DFT results

## Bi2Sb2Se3STe2 (space group Pm), [100], [010] shear strain component = +2.25%
HSE06@PBE results
calculated min. direct gap: 0.900 eV

## TiWZr2Si4 (space group Pm)
LDA results
mean atomic volume: 15.4 Å^3/atom

## SnHfO4 (space group F-43m)
PBE results
remark: without LO-TO splitting
maximum zone-center phonon frequency (no LO-TO splitting): 940 cm⁻¹

## tetragonal WMgSr2O6, uniaxial strain ∥ [001]: +1.6%, transverse dimensions constant
PBEsol results
calculated energy band gap: 3.02 eV
expt.: unstrained WMgSr2O6 (I4/m): optical gap 3.6 eV (onset of absorption, approximate)

## Pt3Sc2Si2 (space group Pbam), (010) in-plane biaxial strain of +1.5%
PW91 results
average DOS within approximately ±0.4 eV of the Fermi level: 0.266 states/eV per atom

## Cu2InGaS4 (space group I-4), -0.5% biaxial strain in the (001) plane
PBE results
mean atomic volume: 20.4 Å^3/atom

## PbTe (space group P6_3/mmc), (0001)-plane biaxial strain: -4.5%, cell clamped out of plane
PBE results
average distance from each atom to its closest neighbor: 3.211 Å
shortest Pb nearest-neighbour distance: 3.211 Å
distance from lead to the furthest atom in its first coordination sphere: 3.211 Å

## AlFeO3 (space group R32), P = 6 GPa
HSE03 results
magnetic moment per atom: 0.00 μB per atom
expt.: AlFeO3 (orthorhombic, Pna21) at ambient pressure: saturation moment per atom 0.08 μB (powder, approximate, spontaneous magnetization per Fe)

## Ga5P2As2Sb (space group R3m), (10-10) in-plane biaxial strain of -1.6%
PBE results
mean atomic volume: 23.2 Å^3/atom

## ZrSiSe (space group P4/nmm), lattice fixed to that of ZrSiTe
PBE+D3(BJ) results
remark: doubtful
elastic stiffness c11: 170.8 GPa
elastic stiffness c12: 21.26 GPa
elastic stiffness c13: 24.29 GPa
elastic stiffness c33: -19.03 GPa
elastic stiffness c44: 50.24 GPa

## Ni2PdSi6 (space group I4/mmm), P = 4.5 GPa
PBEsol results
average DOS within approximately ±0.2 eV of the Fermi level: 0.306 states/eV per atom

## GeSi3 (space group Cm), +2% uniaxial strain along [001]
GFN1-xTB (tight binding) results
remark: doubtful: the gap is so narrow that the bands may be inverted
electron effective mass m*: 0.35 mₑ

## Sc5InN6 (space group P2/m), +2.4% biaxial strain in the (001) plane, other dimensions held
WC results
calculated min. direct gap: 0.397 eV

## CuGaInO4 (space group R3m), under uniaxial strain of -0.75% in the [11-20] direction
PBEsol results
average DOS within approximately ±0.2 eV of the Fermi level: 0.342 states/eV per atom
spin polarization near the Fermi level: -83.22 %
highest spin magnetic moment among all atomic sites: 0.593 Bohr magnetons

## TiNbO4 (space group Pc)
MACE-MPA-0 (machine-learned potential) results
remark: without LO-TO splitting
maximum zone-center phonon frequency (no LO-TO splitting): 540 cm⁻¹

## SnSSe, free-standing 2D crystal
HSE06 results
EA: 4.86 eV

## Sn3Sb (space group Pmmm)
PBE results
calculated energy band gap: 0.00 eV

## Ni7La2 (space group R-3m), (0001) in-plane biaxial strain of -1%
PET-MAD-S 1.6 (machine-learned potential) results
mean atomic volume: 14.4 Å^3/atom
expt.: unstrained Ni7La2 (P63/mmc): volume 15.21 Å³/atom (diffraction)

## rhombohedral BaTiO3 (space group R3m), +4.5% biaxial strain in the (0001) plane
PBEsol0 results
calculated energy band gap: 4.74 eV
expt.: unstrained BaTiO3 (tetragonal perovskite): band gap 3.2 eV (approximate value)

## AlYO3 (space group Imma)
PBEsol results
Debye temperature from elastic constants: 674.4 K
orientationally averaged effective hole mass (harmonic average): 0.968 mₑ

## V2TiHfO8 (space group C222), (010) in-plane biaxial strain of -1%
PBEsol results
a-axis length: 5.296 Å
unit-cell parameter b: 9.853 Å
c-axis length: 5.302 Å
ρ: 5.477 g/cc
average distance from each atom to its closest neighbor: 1.904 Å
shortest Hf nearest-neighbour distance: 2.005 Å

## TlAgKCsCl6 (space group P4/nmm)
PET-MAD-S 1.6 (machine-learned potential) results
lowest optical-branch frequency at the BZ center (negative for an imaginary mode): -39.91 cm⁻¹

## NbTiCrN3 (space group P3m1), (0001) in-plane biaxial strain of -1%
PET-OMat-S (machine-learned potential) results
mean atomic volume: 9.7 Å^3/atom

## 2H delafossite InCuO2, (0001) in-plane biaxial strain of -2%
PET-OMAD-S (machine-learned potential) results
remark: without LO-TO splitting
maximum zone-center phonon frequency (no LO-TO splitting): 708 cm⁻¹
expt.: unstrained InCuO2 (3-layer polytype, R-3m): highest zone-centre phonon 678 cm⁻¹ (powder, Raman)

## La2RuAlO6 (space group P4/mmm)
PBEsol results
mean atomic volume: 11.4 Å^3/atom

## CoBe3RbF9 (space group P-6c2)
PBE+U results
a-axis length: 6.795 Å
c-axis length: 9.773 Å

## InGeSbTe4 (space group I-4m2), P = 8 GPa
PBEsol results
mean atomic volume: 26.4 Å^3/atom

## zinc-blende AlP (space group F-43m)
GW (G0W0@LDA) results
calculated min. direct gap: 3.992 eV
expt.: smallest direct gap 3.6 eV (298 K)

## ZrTiO4 (space group Pmmn)
LDA results
calculated min. direct gap: 2.251 eV
expt.: ZrTiO4 (alloy, Pbcn): band gap 3.65 eV (diffuse reflectance at room temperature)

## Co2Fe3Pt3 (space group P-4m2), lattice fixed to that of Mn3Fe3Co2
PBEsol results
magnetic moment per atom: 1.31 μB per atom

## SrCaSn2O6 (space group P4/mmm)
PBE results
a-axis length: 4.085 Å
c-axis length: 8.168 Å
ρ: 5.619 g/cc
average distance from each atom to its closest neighbor: 2.206 Å

## α-quartz SiO2 (space group P3_221), (0001) in-plane biaxial strain of +1.2%
r²SCAN results
strain energy: 0.585 meV atom⁻¹
mean in-plane stress (negative in compression): 1.012 GPa